PET-OMAD-S (machine-learned potential) gives titanium(II) sulfide (P-6m2) (remark: without LO-TO splitting) a highest optical phonon frequency at Γ of 391 cm^-1. DFT-PBEsol gives CaCd2Sb2 (P-3m1) (remark: without LO-TO splitting) a highest optical phonon frequency at Γ of 164 cm^-1. DFT-PBEsol gives lutecium (P63/mmc) (remark: without LO-TO splitting) a highest optical phonon frequency at Γ of 127 cm^-1. DFT (LDA) predicts that VZn3 (Pm-3m) (at 2 GPa) (remark: without LO-TO splitting) has a highest optical phonon frequency at Γ of 295 cm^-1. PET-OMat-S (machine-learned potential) gives AgTa2 (P-3m1) (remark: without LO-TO splitting) a highest optical phonon frequency at Γ of 146 cm^-1. DFT-PBEsol predicts that beta-trisilicon tetranitride (P63/m) (P63/m symmetry prior to optimization) (remark: without LO-TO splitting) has a highest optical phonon frequency at Γ of 1040 cm^-1. In the lab, Si3N4 (P63/m) shows a highest zone-centre phonon of 1047 cm⁻¹ (Raman). PET-MAD-S 1.6 (machine-learned potential) gives rock-salt hafnium monocarbide (remark: without LO-TO splitting) a highest optical phonon frequency at Γ of 411 cm^-1. DFT (LDA) predicts that zinc-blende CdTe (F-43m) (+2% biaxial strain in the (001) plane) (remark: without LO-TO splitting) has a highest optical phonon frequency at Γ of 147 cm^-1. When unstrained CdTe (F-43m) is measured, the highest zone-centre phonon is 141 cm⁻¹ (Raman scattering).